Calculated properties

PBE+D4 run on antifluorite dipotassium telluride finished: volume = 46 Å³ per atom [measured: volume = 46.50 Å³/atom (diffraction)]
HSE06@PBE run on BAs (boron monoarsenide) (#216), on the lattice of BP finished: calculated smallest direct gap = 4.351 eV [measured: unstrained BAs (zinc blende, F-43m): smallest direct gap = 4.12 eV (300 K, spectroscopic ellipsometry)]
GGA-PBEsol run on L10 PdAg (P4/mmm) finished: bulk modulus = 158 GPa
GGA-PBEsol run on ZB gallium(III) arsenide, -0.5% uniaxial strain along [110] finished: shear modulus (Hill average) = 43.08 GPa, Young's modulus (Hill average) = 107.4 GPa, energy relative to the unstrained cell = 0.243 meV/atom, Poisson's ratio (Hill average) = 0.247, longitudinal speed of sound in a polycrystal = 4.918 km/s [measured: unstrained GaAs (F-43m): shear modulus = 46.6 GPa, Young's modulus = 117 GPa, Poisson's ratio = 0.24, longitudinal speed of sound = 5.24 km/s]
GGA-PBEsol run on YTlS2 (yttrium thallium sulfide) (#166) (remark: without LO-TO splitting) finished: top optical phonon = 266 cm⁻¹
GGA-PBE run on MgTiB4 (magnesium titanium boride) (#47) (remark: doubtful: it includes the strain energy of another functional's geometry) finished: energy of mixing from MgB2 and TiB2 in the P6/mmm structure = 62.28 meV/atom
SCC-DFTB (tight binding) run on beta-tin elemental silicon (#141) finished: density of states within about 0.2 eV of the Fermi level = 0.405 states/eV per atom, mean Fermi velocity = 10.81 10⁵ m/s, energy relative to the diamond structure = 410.9 meV/atom
RPBE run on AlBP2 (P3m1) finished: hole mass (harmonic mean over directions) = 0.412 m_e